Compound & Space group & System & Method & Remark & Result & measured \\
\hline
C2 V1 Zr1 & R3m & - & DFT (PBEsol) & - & elastic Debye temperature 431.2 K & - \\
fcc silver & - & biaxial ε∥ = -3%, (001) plane & DFT (PBEsol) & - & phonon-limited resistivity at 300 K 1.6 μΩ cm & unstrained Ag (cubic, Fm-3m): resistivity = 1.59 μΩ cm (293 K) \\
potassium hexafluorostannate (K₂SnF₆) & Fm3̄m & - & r2SCAN meta-GGA & - & volume 16.5 Å³ per atom & - \\
As1 Bi1 Y2 & P4/mmm & - & PET-OMAD-S (machine-learned potential) & - & bulk modulus 64 GPa & - \\
MgZnSSe & P3m1 & at 3 GPa & DFT (PBEsol) & - & hole mass (harmonic mean over directions) 0.516 m_e & - \\
alpha-germanium telluride & - & at a pressure of 1 GPa & SCAN & - & volume 26.0 Å³ per atom & GeTe (Fm-3m) at ambient pressure: volume = 27.27 Å³/atom (diffraction) \\
B1 Ga1 P1 Sb1 & P3m1 & - & RPBE & - & electron effective mass 0.39 electron masses & - \\
zinc-blende AlP & F-43m & +1% uniaxial strain along [111] & DFT (PBEsol) & doubtful & lattice thermal conductivity along the c axis at 300 K 81.91 W/(m K) & unstrained AlP (zincblende, F-43m): thermal conductivity = 90 W/(m K) (298 K) \\
dhcp gold & - & - & vdW-DF & - & density of states within about 0.2 eV of the Fermi level 0.283 states/eV per atom; mean Fermi velocity 13.81 10⁵ m/s & - \\
As1 B1 Ga1 Sb1 & R3m & +2.4% biaxial strain in (0001), no Poisson relaxation & MACE-MPA-0 (machine-learned potential) & without LO-TO splitting & highest zone-center phonon 383 cm⁻¹ & - \\
cesium hexafluorosilicate (Cs₂SiF₆) & Fm3̄m & - & SevenNet-0 (machine-learned potential) & - & volume 20.7 Å³ per atom & volume = 19.52 Å³/atom (diffraction) \\
β-tin & - & - & WC & - & calculated band gap 0.00 eV & band gap = 0 eV (a metal, no gap) \\